MgZnSn (P6₃mc) by AM05 -> average volume per atom 20.9 Å3/atom
LaYPtZn (Amm2) by hybrid DFT (HSE06) -> average volume per atom 24.8 Å3/atom
SnHgS₂ (P3m1), +1.5% uniaxial strain along [11-20] by hybrid DFT (HSE06) -> average volume per atom 30.5 Å3/atom
SnB2TiO6 (R-3), +0.8% biaxial strain in the (11-20) plane by MACE-MPA-0 (machine-learned potential) -> average volume per atom 11.6 Å3/atom
GeTl₂Se₂O₈ (R-3m) by SevenNet-l3i5 (machine-learned potential) -> average volume per atom 17.3 Å3/atom
NbPt₂ (I4/mmm) by MACE-MPA-0 (machine-learned potential) -> average volume per atom 16.7 Å3/atom [observed: NbPt2 (Immm): volume 15.60 Å³/atom (diffraction)]
FeRh3Al2 (P4/mmm) by optPBE-vdW -> average volume per atom 13.6 Å3/atom
RuCu3 (Pmmm) by PET-MAD-S 1.6 (machine-learned potential) -> average volume per atom 12.2 Å3/atom
HZnOF (Pnma) by AM05 -> average volume per atom 9.4 Å3/atom [observed: volume 9.38 Å³/atom (diffraction)]
ZrPtSe₂Te₂ (Cm) by rVV10 -> average volume per atom 26.5 Å3/atom
TiSiC₂ (P-4m2) by PET-OMAD-S (machine-learned potential) -> average volume per atom 11.7 Å3/atom
epsilon-iron monosilicide (P2₁3), +3% biaxial strain in the (001) plane by hybrid DFT (HSE06) -> average volume per atom 11.0 Å3/atom
lithium persulfide (P-1) by DFT (PBEsol) -> average volume per atom 17.2 Å3/atom
Mg4CuGa (I422) by DFT (PBEsol) -> average volume per atom 18.8 Å3/atom
InAlSe₂ (C2/m) by hybrid DFT (HSE06) -> average volume per atom 29.7 Å3/atom
ZrV₂S₄Se₂ (P-3m1) by DFT-LDA (remark: doubtful) -> average volume per atom 18.0 Å3/atom
Sr₂Ag₃In (Cm), at 1 GPa by DFT (r2SCAN) -> average volume per atom 26.0 Å3/atom
Cu (Fm-3m) by DFT (PBEsol) -> average volume per atom 11.3 Å3/atom [observed: volume 11.81 Å³/atom (diffraction)]
PdNi₂Ge₄ (R-3m), +1.5% biaxial strain in the (0001) plane by DFT (PBEsol) -> average volume per atom 15.3 Å3/atom
Hg2Zn3S2Te3 (R3m), -0.5% biaxial strain in the (10-10) plane by PET-OMat-S (machine-learned potential) -> average volume per atom 28.3 Å3/atom
Sc₂TiO (P6₃/mmc) by PBEsol+U -> average volume per atom 15.8 Å3/atom
L12 Mg₃In (Pm-3m) by hybrid DFT (HSE06) -> average volume per atom 22.6 Å3/atom
Pt₂B (P4/mmm) by SevenNet-l3i5 (machine-learned potential) -> average volume per atom 13.4 Å3/atom
BaPbF4 (P4/mmm) by PET-MAD-S 1.6 (machine-learned potential) -> average volume per atom 18.6 Å3/atom